formula & symmetry & case & theory & remark & result & observed \\
\hline
Cu2ZnSiS4 & Pmn21 & +1.5% uniaxial strain along [001] & DFT-r2SCAN & - & volume per atom 18.0 Å3/atom & unstrained Cu2ZnSiS4 (Pmn21): volume 18.26 Å³/atom (296 K, diffraction) \\
rhombohedral zinc cyanamide (ZnCN$_{2}$) & R-3m, #166 & - & r²SCAN+rVV10 & - & E$_{form}$ -0.15 eV atom⁻¹ & - \\
trigonal CoNiCuAl$_{2}$ intermetallic & P3m1, #156 & - & DFT-PBEsol & - & lowest optical phonon frequency at Γ (imaginary shown as negative) 140.2 cm-1 & - \\
tetragonal lanthanum nickel phosphide (LaNi$_{2}$P$_{2}$) & I4/mmm, #139 & at 5 GPa & PBEsol+DMFT & - & largest persistent d-electron local moment in the paramagnet 0.033 μ_B; max. instantaneous d moment 0.977 μ_B; mass enhancement m*/m 1.167 & - \\
trigonal silicon disulfide (SiS$_{2}$) & P3$_{2}$21, #154 & - & DFT-r2SCAN & without LO-TO splitting & highest phonon wavenumber at q = 0 (without LO–TO splitting) 544 cm-1 & SiS2 (bulk chain structure of edge-sharing tetrahedra, Ibam): highest zone-centre phonon 630 cm⁻¹ (Raman) \\
tetragonal ZrRuCu$_{2}$ intermetallic & P4/mmm, #123 & - & DFT-PBEsol & without LO-TO splitting & highest phonon wavenumber at q = 0 (without LO–TO splitting) 239 cm-1 & - \\
tetragonal Ag1 Ge1 O4 Sc1 & I-4, #82 & in the unit cell of AgAlGeO$_{4}$ & r²SCAN+D3(BJ) & - & average electronic part of the relative permittivity 3.477; static refractive index n(0) averaged over directions 1.865; double refraction (n$_{e}$ − n$_{o}$) -0.047 & - \\
monoclinic niobium tantalum vanadium carbide (NbTa$_{2}$VC$_{2}$) & Pm, #6 & - & DFT-PBEsol & - & lowest optical phonon frequency at Γ (imaginary shown as negative) 134.1 cm-1; electron-phonon coupling constant λ 0.256; electron mean free path (EMFP) at 300 K 10.23 nm & - \\
cubic barium gold phosphide (Ba$_{2}$AuP) & Fm-3m, #225 & (111) plane strained biaxially by +0.75% & DFT-PBEsol & - & lowest optical phonon frequency at Γ (imaginary shown as negative) 60.98 cm-1 & - \\
tetragonal Cu$_{3}$Ag intermetallic & I4/mmm, #139 & in the unit cell of Cu$_{3}$In & HSEsol & - & near-Fermi-level density of states (DOS, window half-width ≈ 0.2 eV) 0.237 states/eV per atom; average v$_{F}$ 13.62 10⁵ m/s & - \\
orthorhombic Ir$_{2}$RhAl$_{3}$ intermetallic & Cmmm, #65 & (001) plane strained biaxially by +2% & SCAN+rVV10 & - & near-Fermi-level density of states (DOS, window half-width ≈ 0.2 eV) 0.343 states/eV per atom; strain energy 14.08 meV/atom; half-trace of the in-plane stress tensor (compression negative) 8.509 GPa & - \\
monoclinic Br1 Cl1 H2 O2 Pb1 Sr1 & Cm, #8 & +3% uniaxial strain parallel to [100] & r²SCANh & - & calculated E$_{g}$ (direct) 4.378 eV & - \\
cubic scandium niobate (ScNbO$_{4}$) & F-43m, #216 & - & AM05 & - & electron effective mass 0.98 m₀ & - \\
defect stannite zinc gallium selenide & I-42m, #121 & in the unit cell of ZnAl$_{2}$Se$_{4}$ & DFT-r2SCAN & - & calculated E$_{g}$ (direct) 1.594 eV & unstrained ZnGa2Se4 (defective stannite, I-42m): band gap 2.44 eV (single crystal, 0 K, temperature-dependent optical absorption) \\
orthorhombic Ba1 Ge4 La1 Ni2 Ru2 & C222, #21 & - & DFT-PBEsol & - & E$_{form}$ -0.54 eV atom⁻¹ & - \\
orthorhombic platinum silicide (Pt$_{3}$Si$_{2}$) & Cmcm, #63 & - & LAK & - & near-Fermi-level density of states (DOS, window half-width ≈ 0.4 eV) 0.306 states/eV per atom & - \\
tetragonal magnesium cobalt oxide (MgCoO$_{2}$) & P4/mmm, #123 & - & r²SCAN+rVV10 & not the ground state; doubtful: the run may have ended in a false, metastable or unconverged electronic or spin state & magnetic moment per atom 0.70 μB per atom & - \\
NiCuPb2 & P-3m1 & on the lattice of NiCuSb2 & DFT (LDA) & without LO-TO splitting & highest phonon wavenumber at q = 0 (without LO–TO splitting) 234 cm-1 & - \\
tetragonal iron disilicide (FeSi$_{2}$) & P4/mmm, #123 & (001) plane strained biaxially by -2.4% & DFT-HSE06 & - & near-Fermi-level density of states (DOS, window half-width ≈ 0.2 eV) 0.269 states/eV per atom; average v$_{F}$ 3.289 10⁵ m/s; strain energy 21.28 meV/atom; half-trace of the in-plane stress tensor (compression negative) -12.51 GPa & - \\
rhombohedral lanthanum lead tin oxide (La$_{2}$PbSnO$_{6}$) & R-3, #148 & - & DFT (LDA) & - & bulk modulus B 101 GPa & - \\
rhombohedral Mg2 O6 Sr1 Te1 & R-3, #148 & - & r²SCAN+D4 & - & lowest optical phonon frequency at Γ (imaginary shown as negative) 103.6 cm-1; average electronic part of the relative permittivity 3.190; static refractive index n(0) averaged over directions 1.786; double refraction (n$_{e}$ − n$_{o}$) 0.049 & - \\
orthorhombic rubidium sodium gold oxide (RbNa$_{2}$AuO$_{2}$) & Pnnm, #58 & - & MACE-MPA-0 (machine-learned potential) & - & volume per atom 19.8 Å3/atom & volume 18.90 Å³/atom (diffraction) \\
rhombohedral Rh$_{2}$PtCuAl$_{4}$ intermetallic & R-3m, #166 & - & PBEsol+DMFT & - & largest persistent d-electron local moment in the paramagnet 0.046 μ_B; max. instantaneous d moment 1.091 μ_B; mass enhancement m*/m 1.047 & - \\
MgSnZn2O4 & Pmm2 & - & DFT-HSE06 & - & calculated VBM–CBM gap 2.10 eV & - \\
Ba6Se3TeS2 & C2/m & -2% biaxial strain in the (001) plane & DFT-PBEsol & - & volume per atom 34.1 Å3/atom & - \\
ZrNbRuC & P63mc & - & DFT-PBEsol & - & near-Fermi-level density of states (DOS, window half-width ≈ 0.2 eV) 0.532 states/eV per atom; G$_{Hill}$ 90.26 GPa; Hill Young's modulus E$_{H}$ 238.4 GPa; elastic tensor component C$_{11}$ 369.5 GPa; elastic tensor component C$_{12}$ 130.1 GPa; elastic tensor component C$_{13}$ 148.4 GPa & - \\
Ir5Ni & P4/mmm & -2% biaxial strain in the (110) plane & DFT-r2SCAN & - & strain perpendicular to the (110) plane 1.650 % & - \\
Ba3Li2Zn & P4/mmm & - & DFT-HSE06 & without LO-TO splitting & highest phonon wavenumber at q = 0 (without LO–TO splitting) 212 cm-1 & - \\
tetragonal La1 Na1 O1 Se1 & P4/nmm, #129 & - & DFT-r2SCAN & - & lowest optical phonon frequency at Γ (imaginary shown as negative) 54.10 cm-1; average electronic part of the relative permittivity 4.870; static refractive index n(0) averaged over directions 2.207; double refraction (n$_{e}$ − n$_{o}$) -0.105 & - \\
monoclinic Ge3 S1 Se1 Sn3 Te4 & Cm, #8 & - & DFT-PBEsol & - & E$_{form}$ -0.23 eV atom⁻¹ & - \\
rhombohedral scandium indium yttrium nitride (Sc$_{5}$InYN$_{7}$) & R3m, #160 & - & PET-OMat-S+D3(BJ) (machine-learned potential) & - & G$_{Hill}$ 133.0 GPa; Hill Young's modulus E$_{H}$ 324.4 GPa; elastic tensor component C$_{11}$ 382.1 GPa; elastic tensor component C$_{12}$ 103.0 GPa; elastic tensor component C$_{13}$ 96.51 GPa; elastic tensor component C$_{33}$ 376.9 GPa & - \\
BaAuGa2Al & I-4m2 & - & DFT-HSE06 & - & volume per atom 22.6 Å3/atom & - \\